{"compound": "hexagonal Sn₃Zr₅B", "space_group": "#193", "method": "DFT-r2SCAN", "ρ (I ∥ a) at 300 K [micro-ohm cm]": 110, "resistivity parallel to c at 300 K [micro-ohm cm]": 29}
{"compound": "tetragonal SnNi₂Sc₂", "space_group": "#127", "method": "PBEsol + SOC", "ρ (I ∥ a) at 300 K [micro-ohm cm]": 43, "resistivity parallel to c at 300 K [micro-ohm cm]": 15}
{"compound": "AlNb₂C MAX phase", "space_group": "#194", "method": "DFT-r2SCAN", "ρ (I ∥ a) at 300 K [micro-ohm cm]": 12, "resistivity parallel to c at 300 K [micro-ohm cm]": 60, "lab value": "resistivity = 29 μΩ cm (300 K), resistivity = 39 μΩ cm (211 MAX phase, 300 K)"}
{"compound": "tetragonal InPr₂Ge₂", "space_group": "#127", "method": "DFT-r2SCAN", "ρ (I ∥ a) at 300 K [micro-ohm cm]": 71, "resistivity parallel to c at 300 K [micro-ohm cm]": 34}
{"compound": "Y2Au3GaAl4", "space_group": "P-4m2", "method": "PBEsol + SOC", "ρ (I ∥ a) at 300 K [micro-ohm cm]": 17, "resistivity parallel to c at 300 K [micro-ohm cm]": 45}
{"compound": "orthorhombic Ni₃B", "space_group": "#62", "method": "DFT-r2SCAN", "ρ (I ∥ a) at 300 K [micro-ohm cm]": 29, "ρb(300 K) [micro-ohm cm]": 14, "resistivity parallel to c at 300 K [micro-ohm cm]": 14, "lab value": "resistivity = 21 μΩ cm (298 K)"}
{"compound": "Mn3Ir5", "space_group": "Cmmm", "method": "DFT-PBEsol", "ρ (I ∥ a) at 300 K [micro-ohm cm]": 17, "ρb(300 K) [micro-ohm cm]": 15, "resistivity parallel to c at 300 K [micro-ohm cm]": 16}
{"compound": "tetragonal Ga₆ZnLa", "space_group": "#123", "method": "DFT-r2SCAN", "ρ (I ∥ a) at 300 K [micro-ohm cm]": 12, "resistivity parallel to c at 300 K [micro-ohm cm]": 59}
{"compound": "RhIn3", "space_group": "P42/mnm", "method": "DFT-r2SCAN", "ρ (I ∥ a) at 300 K [micro-ohm cm]": 81, "resistivity parallel to c at 300 K [micro-ohm cm]": 57}
{"compound": "SrNiIn4", "space_group": "Cmcm", "method": "DFT-r2SCAN", "ρ (I ∥ a) at 300 K [micro-ohm cm]": 11, "ρb(300 K) [micro-ohm cm]": 27, "resistivity parallel to c at 300 K [micro-ohm cm]": 20}
{"compound": "orthorhombic Ir₂Ni", "space_group": "#71", "method": "DFT-r2SCAN", "ρ (I ∥ a) at 300 K [micro-ohm cm]": 9.6, "ρb(300 K) [micro-ohm cm]": 10, "resistivity parallel to c at 300 K [micro-ohm cm]": 13}
{"compound": "hexagonal Sn₄Fe₆ScGe₂", "space_group": "#191", "method": "DFT-PBEsol", "ρ (I ∥ a) at 300 K [micro-ohm cm]": 150, "resistivity parallel to c at 300 K [micro-ohm cm]": 170}
{"compound": "hexagonal NiWP₂", "space_group": "#194", "method": "DFT-r2SCAN", "ρ (I ∥ a) at 300 K [micro-ohm cm]": 24, "resistivity parallel to c at 300 K [micro-ohm cm]": 21}
{"compound": "tetragonal OsLaSi₃", "space_group": "#107", "method": "PBEsol + SOC", "ρ (I ∥ a) at 300 K [micro-ohm cm]": 37, "resistivity parallel to c at 300 K [micro-ohm cm]": 23}
{"compound": "orthorhombic Al₅Au₂Sr", "space_group": "#71", "method": "DFT-r2SCAN", "ρ (I ∥ a) at 300 K [micro-ohm cm]": 12, "ρb(300 K) [micro-ohm cm]": 20, "resistivity parallel to c at 300 K [micro-ohm cm]": 19}
{"compound": "rhombohedral Rh₂Sm₃", "space_group": "#148", "method": "DFT-r2SCAN", "ρ (I ∥ a) at 300 K [micro-ohm cm]": 170, "resistivity parallel to c at 300 K [micro-ohm cm]": 170}
{"compound": "orthorhombic Sn₂CuBa", "space_group": "#63", "method": "PBEsol + SOC", "ρ (I ∥ a) at 300 K [micro-ohm cm]": 34, "ρb(300 K) [micro-ohm cm]": 82, "resistivity parallel to c at 300 K [micro-ohm cm]": 26}
{"compound": "tetragonal Cr₂BaAs₂", "space_group": "#139", "method": "DFT-PBEsol", "ρ (I ∥ a) at 300 K [micro-ohm cm]": 47, "resistivity parallel to c at 300 K [micro-ohm cm]": 440, "lab value": "resistivity = 136 μΩ cm (ThCr2Si2 type tetragonal, single crystal, in the basal plane, 300 K, electrical transport)"}
{"compound": "tetragonal Ni₂Dy₅Sb", "space_group": "#140", "method": "DFT-r2SCAN", "ρ (I ∥ a) at 300 K [micro-ohm cm]": 210, "resistivity parallel to c at 300 K [micro-ohm cm]": 170}
{"compound": "tetragonal Ga₈CoY₂", "space_group": "#123", "method": "DFT-r2SCAN", "ρ (I ∥ a) at 300 K [micro-ohm cm]": 17, "resistivity parallel to c at 300 K [micro-ohm cm]": 51}
{"compound": "rhombohedral Sc₂GeSe", "space_group": "#166", "method": "DFT-r2SCAN", "ρ (I ∥ a) at 300 K [micro-ohm cm]": 24, "resistivity parallel to c at 300 K [micro-ohm cm]": 27}
{"compound": "orthorhombic Mn₂MoB₄", "space_group": "#71", "method": "DFT-PBEsol", "ρ (I ∥ a) at 300 K [micro-ohm cm]": 12, "ρb(300 K) [micro-ohm cm]": 11, "resistivity parallel to c at 300 K [micro-ohm cm]": 18}
{"compound": "tetragonal NiNb₄Si", "space_group": "#124", "method": "DFT-r2SCAN", "ρ (I ∥ a) at 300 K [micro-ohm cm]": 130, "resistivity parallel to c at 300 K [micro-ohm cm]": 58}
{"compound": "trigonal Al₄HfC₄", "space_group": "#164", "method": "DFT-r2SCAN", "ρ (I ∥ a) at 300 K [micro-ohm cm]": 74, "resistivity parallel to c at 300 K [micro-ohm cm]": 1900}
{"compound": "orthorhombic CuRh₂Y₂Si₃", "space_group": "#38", "method": "DFT-r2SCAN", "ρ (I ∥ a) at 300 K [micro-ohm cm]": 22, "ρb(300 K) [micro-ohm cm]": 36, "resistivity parallel to c at 300 K [micro-ohm cm]": 19}
{"compound": "hexagonal Cu₂PdMg₃Y₃", "space_group": "#189", "method": "DFT-r2SCAN", "ρ (I ∥ a) at 300 K [micro-ohm cm]": 66, "resistivity parallel to c at 300 K [micro-ohm cm]": 33}
{"compound": "tetragonal Zr₂Sb", "space_group": "#139", "method": "PBEsol + SOC", "ρ (I ∥ a) at 300 K [micro-ohm cm]": 40, "resistivity parallel to c at 300 K [micro-ohm cm]": 85}
{"compound": "CaIn", "space_group": "I4/mmm", "method": "DFT-r2SCAN", "ρ (I ∥ a) at 300 K [micro-ohm cm]": 41, "resistivity parallel to c at 300 K [micro-ohm cm]": 14}
{"compound": "L10 MnPd", "space_group": "P4/mmm", "method": "DFT-PBEsol", "ρ (I ∥ a) at 300 K [micro-ohm cm]": 12, "resistivity parallel to c at 300 K [micro-ohm cm]": 14}
{"compound": "hexagonal Pt₅Ca", "space_group": "#191", "method": "DFT-r2SCAN", "ρ (I ∥ a) at 300 K [micro-ohm cm]": 21, "resistivity parallel to c at 300 K [micro-ohm cm]": 13}
{"compound": "tetragonal Ga₅NiY", "space_group": "#123", "method": "DFT-r2SCAN", "ρ (I ∥ a) at 300 K [micro-ohm cm]": 14, "resistivity parallel to c at 300 K [micro-ohm cm]": 28}
{"compound": "tetragonal Pd₂CaSi₂", "space_group": "#139", "method": "DFT-r2SCAN", "ρ (I ∥ a) at 300 K [micro-ohm cm]": 20, "resistivity parallel to c at 300 K [micro-ohm cm]": 15}